A sheet of TeMoO6 was studied in DFT-PBE (remark: doubtful), where its electron work function equals 8.4 eV.
Within DFT-PBEsol, the iron nickel silicide FeNiSi2 in No. 31 (-1.5% biaxial strain parallel to (001)) is found to have an energy difference ΔE with respect to the unstrained lattice of 6.101 meV/atom, a mean in-plane stress (negative in compression) of -5.615 GPa and a density of states within about 0.2 eV of the Fermi energy of 0.111 states/eV per atom.
Within rVV10, SbNiS3 in No. 12 (external pressure of 4.5 GPa) is found to have an a of 6.638 angstrom, a b of 10.58 angstrom, a c-axis lattice parameter of 5.904 angstrom, a crystallographic density Dx of 4.842 g/cc and an average distance from each atom to its closest neighbor of 2.359 angstrom.
MnP-type PtGe in Pnma was studied in DFT-PBEsol, where its formation energy equals -0.5 eV per atom. In experiments on it, the formation enthalpy is -91 kJ/mol, or -0.47 eV per atom (by direct synthesis calorimetry).
Within PET-MAD-S 1.6 (machine-learned potential), delta-TiN (+1.6% uniaxial deformation along [001]) is found to have a V/N of 10 A^3/atom. Experimentally, unstrained TiN (Fm-3m) has a volume of 9.51 Å³/atom (diffraction).
the iron oxide Fe2O3 in No. 167 (-2% uniaxial deformation along [0001]) was studied in rigid-ion Morse (force field), where its V/N equals 9 A^3/atom. In experiments on unstrained Fe2O3 (R-3c), the volume is 10.09 Å³/atom (diffraction).
hexagonal Mg2Ni ((11-20) plane strained biaxially by +1%, remaining dimensions unchanged) was studied in MACE-MPA-0 (machine-learned potential), where its energy difference ΔE with respect to the unstrained lattice equals 1.580 meV/atom and its mean in-plane stress (negative in compression) equals 1.430 GPa.
Within PW91, the niobium oxide Nb2O5 in No. 55 (external pressure of 10 GPa) is found to have a V/N of 12 A^3/atom. Measurements on Nb2O5 (C2/c) at ambient pressure find a volume of 11.91 Å³/atom (diffraction).
rock-salt SrSe in Fm-3m was studied in DFT-r2SCAN, where its V/N equals 31 A^3/atom. Experimentally, SrSe (Fm-3m) has a volume of 30.23 Å³/atom (diffraction).
Within PBE+U, Li2NiVF7 in Imma is found to have a total magnetic moment per atom of 0.0 Bohr magnetons per atom.
the strontium scandium niobium oxide Sr2ScNbO6 in No. 123 was studied in DFT-PBEsol, where its a equals 4.025 angstrom, its c-axis lattice parameter equals 8.097 angstrom, its crystallographic density Dx equals 5.180 g/cc and its average distance from each atom to its closest neighbor equals 2.124 angstrom.
TaMo3S8 in P-6m2 was studied in vdW-DF-cx, where its V/N equals 18 A^3/atom.
Within DFT-r2SCAN, Hf2TiVO8 in Cm (+1% biaxial strain in the (100) plane) is found to have a V/N of 13 A^3/atom.
high-temperature cubic Ni3Sn was studied in DFT-PBEsol, where its crystallographic density Dx equals 9.799 g/cc, its average distance from each atom to its closest neighbor equals 2.532 angstrom, its a equals 5.846 angstrom and its avg. NN distance at the Ni site (8 neighbors) equals 2.532 angstrom. As measured, it has a = 5.98 Å (diffraction).
Sn3S4Se2 in Cm (-2.25% biaxial strain in the (001) plane) was studied in PBE+D3(BJ), where its distance from selenium to the furthest atom in its first coordination sphere equals 2.687 angstrom and its out-of-plane strain normal to (001) equals 1.990 %.
Within DFT-PBE, the Fe-Pt-Pd compound Fe6PtPd5 in No. 123 (-2.4% uniaxial deformation along [100]) is found to have a total magnetic moment per atom of 1.6 Bohr magnetons per atom.
Ti2WCN2 in Imm2 was studied in DFT-PBE, where its formation energy equals -1.2 eV per atom.
Within DFT-PBEsol, Na2CoCrO4 in P-3m1 (remark: doubtful: it includes the strain energy of another functional's geometry) is found to have a formation energy of -1.8 eV per atom.
bcc Rb was studied in PET-OMat-S (machine-learned potential), where its bulk modulus B equals 4 GPa. In experiments on it, the bulk modulus is 2.6 GPa (cubic, 298 K).
the lithium zinc nitride LiZnN in No. 14 was studied in SevenNet-l3i5+D3(BJ) (machine-learned potential), where its bulk modulus B equals 79 GPa.
Ga4TeSe2S in No. 156 was studied in PET-OMat-S+D3(BJ) (machine-learned potential), where its elastic constant C44 equals 8.24 GPa.
ordered CdS0.5Se0.5 in No. 156 (-1.5% uniaxial deformation along [0001]) was studied in PET-OMAD-S (machine-learned potential), where its V/N equals 26 A^3/atom.
Within DFT-PBEsol, the Ti-Mo compound TiMo in No. 65 (+1.12% [100]/[010] shear strain) (remark: without LO-TO splitting) is found to have a maximum zone-center phonon frequency (no LO-TO splitting) of 236 cm-1.
Within PBE+D3(BJ), In8Te2Se5S in No. 6 (remark: doubtful: the gap is so narrow that the bands may be inverted) is found to have a hole effective mass (harmonic mean over directions) of 0.106 m_e.